How well do first-principles methods describe Na5Co2S4Br (I4mm)?

### Lattice constant c
| source | value | notes |
|---|---|---|
| lab | 6.256 Å | single crystal, 293 K, single-crystal X-ray diffraction |
| GGA-PBEsol | 6.086 Å | calculated |

### Lattice constant a
| source | value | notes |
|---|---|---|
| lab | 9.146 Å | single crystal, 293 K, single-crystal X-ray diffraction |
| GGA-PBEsol | 8.971 Å | calculated |